Computed values

| Compound | Symmetry | System | Theory | Remark | Result | lab value |
|---|---|---|---|---|---|---|
| W2Sn2S7Se | Cm | neutral S vacancy (site 5 of 5), 36-atom cell, from the pure elements | PET-OMat-S (machine-learned potential) | - | defect formation enthalpy ΔHf 1.4 eV | - |
| Sc6Si2C | Fm-3m | W substituting for Sc, 1 in 24 | HSE06 | - | substitution energy E_sub 1.5 eV | - |
| ordered In0.125Ga0.625Al0.25P0.25As0.75 | Fmm2 | - | r²SCAN | - | enthalpy of formation -0.5 eV atom⁻¹ | - |
| Ca2Ni3As4 | P4mm | P(As) defect (5-fold site), 1 out of 16 | HSE06 | - | density of states within about 0.4 eV of the Fermi energy 0.373 states/eV per atom | - |
| BaPdCl4 | Pbcn | Ag(Pd) defect, 1 out of 4 | LDA | - | M_tot per cell 1 μ_B; largest local magnetic moment (spin contribution) 0.337 μ_B | - |
| Sr2MnGe2O7 | P-421m | P(O) defect (site 2 of 3), 1 out of 28 | r²SCAN | - | a-axis lattice constant 8.255 Å; c lattice constant 5.432 Å; average distance from the impurity site to its closest neighbour 2.148 Å; volume change per atom 1.435 % | - |
| Sc6S5 | C2/m | - | r²SCAN+SOC | - | enthalpy of formation -2.0 eV atom⁻¹ | - |
| lanthanum dititanate (La2Ti2O7) | C2/m | neutral V(Ti) defect, 33 atoms/cell | r²SCAN | - | calculated widest band gap in the vicinity of the Fermi level 2.513 eV; calculated HOMO-LUMO gap 2.513 eV | undoped La2Ti2O7 (monoclinic perovskite, P21): band gap 3.8 eV |
| MnZn2O3 | Cc | neutral Zn vacancy (site 2 of 2), 36-atom cell, from the pure elements | r²SCAN | - | defect formation enthalpy ΔHf 3.4 eV | - |
| Ti3Pt2NiGe3 | Imm2 | - | r²SCAN+rVV10 | - | effective mass of electrons 1.46 m_0 | - |
| SrMg2Ir2 | - | (100) film, about 11 Å thick (on the ordered crystal's own axes), with Co for the outermost Ir | HISS | - | largest local magnetic moment (spin contribution) 1.868 μ_B | - |
| FeCoNi2 | P-3m1 | - | EV93 | - | density of states within about 0.2 eV of the Fermi energy 1.017 states/eV per atom; Fermi velocity averaged over the Fermi surface 2.954 10⁵ m/s; spin polarisation near the Fermi level -70.39 %; largest local magnetic moment (spin contribution) 2.599 μ_B | - |
| NbVO5 | P21/m | (010) surface, 9.2 Å film | HSE06 | - | ionization potential 7.7 eV | - |
| Mg2NiGa3 | Cmcm | (010) surface plane, 12.7 Å slab | HSE06 | doubtful: it includes the strain energy of another functional's geometry | γ_surf 1.1 J m⁻² | - |
| ordered Mg0.25Zn0.75WO4 | P2 | Se(O) defect (site 8 of 8), 1 out of 32 | HSE06 | - | calculated widest band gap in the vicinity of the Fermi level 2.676 eV; calculated HOMO-LUMO gap 2.676 eV | - |
| MgTi4O8 | F-43m | (001) surface, 8.4 Å film | r²SCAN | - | density of states within about 0.2 eV of the Fermi energy 0.454 states/eV per atom | - |
| Mg2ScAs2 | P-3m1 | - | SG4 | - | density of states within about 0.4 eV of the Fermi energy 0.450 states/eV per atom | - |
| Y2PtTe | - | (11-20) film, about 10 Å thick (on the ordered crystal's own axes) | HSEsol+SOC | - | work function Φ 3.4 eV | - |
| TiRh4Zn2Ge | P4/mmm | Si(Ge) defect, 1 out of 4 | HSE06 | - | density of states within about 0.4 eV of the Fermi energy 0.226 states/eV per atom | - |
| RbC2N2I3 | Pmmn | Te(I) defect (1-fold site), 1 out of 12 | HSE06 | - | calculated widest band gap in the vicinity of the Fermi level 2.198 eV; calculated HOMO-LUMO gap 1.458 eV; M_tot per cell 1 μ_B; largest local magnetic moment (spin contribution) 0.197 μ_B | - |
| MgPd2Sb | Fm-3m | - | HLE17 | - | density of states within about 0.4 eV of the Fermi energy 0.293 states/eV per atom | - |
| zinc diarsenide (ZnAs2) | I4122 | neutral H(i) defect, 24 atoms/cell | HSE06 | - | calculated widest band gap in the vicinity of the Fermi level 0.947 eV; calculated HOMO-LUMO gap 0.000 eV | undoped ZnAs2 (P21/c): band gap 1.05 eV (a direct gap, at an unstated temperature, from exciton absorption spectra) |
| hafnium germanate (HfGeO4) | P4/nbm | - | PBEsol | - | polycrystalline shear modulus in the Voigt-Reuss-Hill approximation 79.54 GPa; Young's modulus (Voigt–Reuss–Hill average) 215.4 GPa; max. Γ phonon freq. (computed cell) 793.3 cm^-1; median energy of optical excitations 9.120 eV; Poisson's ratio (Hill) 0.354; aggregate compressional wave velocity VP 6.370 km s⁻¹ | - |
| YRu6As4 | P-6m2 | - | HSE06 | - | density of states within about 0.4 eV of the Fermi energy 0.351 states/eV per atom | - |